We ran DFT-r2SCAN on YGeO₃ (space group P2₁/c) and found that its ρ is 4.44 g/cm3, its E_hull (compound itself excluded from the hull) is 197 meV per atom and its cohesive energy E_c is 5.95 eV per atom. We ran DFT-r2SCAN on Mn₂GaGe (space group P4/mmm) and found that its bulk modulus B is 78 GPa. We ran r2SCAN+rVV10 on rocksalt silver monochloride (space group Fm3̄m) and found that its atomic volume is 20.8 Å³ per atom. When AgCl (Fm-3m) is measured, the volume is 21.33 Å³/atom (diffraction). When Fe2MoO5 (space group P21/m) is calculated with r2SCAN+U, the net magnetization is 0.00 μ_B/atom. We ran DFT-r2SCAN on PdSi6 (space group P-3m1) and found that its ρ is 3.41 g/cm3, its E_hull (compound itself excluded from the hull) is 44 meV per atom, its cohesive energy E_c is 4.69 eV per atom and its electronic DOS g(E_F) is 0.11 per eV per atom. When the (310) face of A15 Nb₃Ga (space group Pm3̄n) is calculated with DFT-r2SCAN, the surface energy is 2.17 J m-2. When YFeSi₂ (space group Cmcm) (double counting: fixed, bands: r2scan, kelvin: 600) is calculated with r2SCAN+DMFT at 600 K with a fixed double counting, paramagnetic, the band gap of the paramagnetic state from DMFT is 0.0 eV, the DMFT quasiparticle mass enhancement m*/m_b is 1.27, the Sommerfeld coefficient γ per formula unit from DMFT is 6.5 mJ/(mol K²), the largest long-lived local moment along one axis in paramagnetic DMFT is 0.26 μ_B and the largest single-axis instantaneous local moment from dynamical mean-field theory is 1.63 μ_B. We ran DFT-r2SCAN on Zr₃N (space group Im3̄) and found that its calculated bandgap is 0.00 eV. We ran DFT-r2SCAN on Ta2VO6 (space group Pbcn) and found that its E_f is -2.96 eV per atom. When Sr₃SnSe₄ (space group Pm3̄m) is calculated with DFT-HSE06, the calculated E_g^dir is 0.83 eV and the calculated SOC-corrected band gap is 0.51 eV. We ran r2SCAN+rVV10 on aluminum orthovanadate (space group P3₁21) and found that its E_f is -2.83 eV per atom. We ran r2SCAN+rVV10 on Ga₃S₄ (space group C2/m) and found that its ρ is 3.50 g/cm3, its E_hull (compound itself excluded from the hull) is 18 meV per atom and its cohesive energy E_c is 3.84 eV per atom. When LiLa7Fe6C14 (space group Amm2) is calculated with DFT-r2SCAN, the E_f is -0.20 eV per atom. We ran r2SCAN+U+rVV10 on Fe₂OCl₄ (space group Pnnm) and found that its largest site-resolved magnetic moment is 3.56 μ_B, its μ_0M is 0.00 T and its energetic preference for ferromagnetism over the lowest-lying alternative ordering is -199.5 meV per magnetic atom. When U4Co3Ni (space group P-4m2) is calculated with DFT-r2SCAN, the net magnetization is 0.62 μ_B/atom. When TiNbS (space group P4/nmm) is calculated with DFT-r2SCAN, the E_f is -1.03 eV per atom.